DFT results

[HSE06 hybrid DFT] trigonal ordered AlP0.5Sb0.5 [P3m1], -4.5% biaxial strain in the (0001) plane, other dimensions held: theoretical smallest direct gap = 1.087 eV
[GW (G₀W₀@PBE)] cubic BAs [F-43m], at 6 GPa: theoretical smallest direct gap = 4.164 eV [observed: BAs (F-43m) at ambient pressure: smallest direct gap 4.12 eV (298 K, ellipsometry)]
[HSE06@PBE] trigonal ordered Ga0.5Al0.5N [P3m1], +2% biaxial strain in the (0001) plane: theoretical smallest direct gap = 3.924 eV
[HSE06@PBE] rhombohedral LiPF6 [R-3]: theoretical smallest direct gap = 10.44 eV
[optB88-vdW] wurtzite AlN: theoretical smallest direct gap = 4.278 eV [observed: band gap 6.2 eV (2H, direct)]
[GW (G₀W₀@PBE)] cubic BaCl2, at 6 GPa: theoretical smallest direct gap = 8.013 eV
[GGA-PBE] hexagonal La2O3, +2.4% biaxial strain in the (0001) plane, other dimensions held: theoretical smallest direct gap = 3.974 eV [observed: La2O3 (C-form, Ia-3): optical gap 5.6 eV (film, onset of strong absorption, UV absorption edge)]
[GGA-PBEsol] marcasite FeS2: theoretical smallest direct gap = 1.152 eV
[LDA (VWN)] rock-salt CaS [Fm-3m], -1.6% biaxial strain in the (111) plane: theoretical smallest direct gap = 2.802 eV [observed: unstrained CaS (Fm-3m): smallest direct gap 5.3 eV]
[HSE06@PBE] MgZnSe2 [P3m1]: theoretical smallest direct gap = 2.654 eV
[PBEsol+D3(BJ)] rhombohedral KLaS2 [R-3m], +4.5% biaxial strain in the (0001) plane: theoretical smallest direct gap = 2.734 eV
[revPBE+D3(BJ)] B1 CdS: theoretical smallest direct gap = 1.998 eV [observed: CdS (P63mc): band gap 2.42 eV]
[mBJ] chalcopyrite ZnSnP2 [I-42d]: theoretical smallest direct gap = 1.685 eV [observed: band gap 1.45 eV (298 K)]
[GW (G₀W₀@PBE)] cubic BeTe [F-43m], -1% uniaxial strain along [111]: theoretical smallest direct gap = 4.512 eV [observed: unstrained BeTe (zinc blende, F-43m): smallest direct gap 4.1 eV (300 K, optical reflection)]
[SCAN] rhombohedral LaGaO3 [R-3c], on the lattice of LaAlO3: theoretical smallest direct gap = 5.092 eV [observed: unstrained LaGaO3 (orthorhombic perovskite, Pnma): band gap 4.4 eV]
[HSE06 hybrid DFT] trigonal ordered Si0.5Ge0.5 [P-3m1], +3% biaxial strain in the (0001) plane: theoretical smallest direct gap = 0.236 eV
[GGA-PBEsol] half-Heusler TiPdGe, at 10 GPa: theoretical smallest direct gap = 1.607 eV
[GGA-PBEsol] clausthalite (PbSe), +0.75% biaxial strain in the (001) plane: theoretical smallest direct gap = 0.217 eV [observed: unstrained PbSe (rocksalt, Fm-3m): smallest direct gap 0.29 eV (300 K)]
[HSE06 hybrid DFT] wurtzite CdSe: theoretical smallest direct gap = 1.635 eV [observed: band gap 1.74 eV (hexagonal)]
[GW (G₀W₀@PBE)] YAlN2 [P3m1], +3% biaxial strain in the (0001) plane: theoretical smallest direct gap = 2.701 eV
[GGA-PBEsol] β-cristobalite SiO2 [I-42d], -2% uniaxial strain along [001]: theoretical smallest direct gap = 5.816 eV [observed: unstrained SiO2 (P42/mnm): optical gap 8.75 eV (single crystal, 290 K, optical absorption threshold)]
[PBE0@PBE] rhombohedral ZnGeN2 [R-3m], -3.6% biaxial strain in the (0001) plane, other dimensions held: theoretical smallest direct gap = 3.379 eV [observed: unstrained ZnGeN2 (Pna21): band gap 3.2 eV]
[GGA-PBEsol] zinc-blende ZnSe: theoretical smallest direct gap = 1.227 eV [observed: band gap 2.82 eV (zincblende, 0 K)]
[HSE06@PBE] trigonal ZnSiN2 [P3m1], at 1.5 GPa: theoretical smallest direct gap = 2.281 eV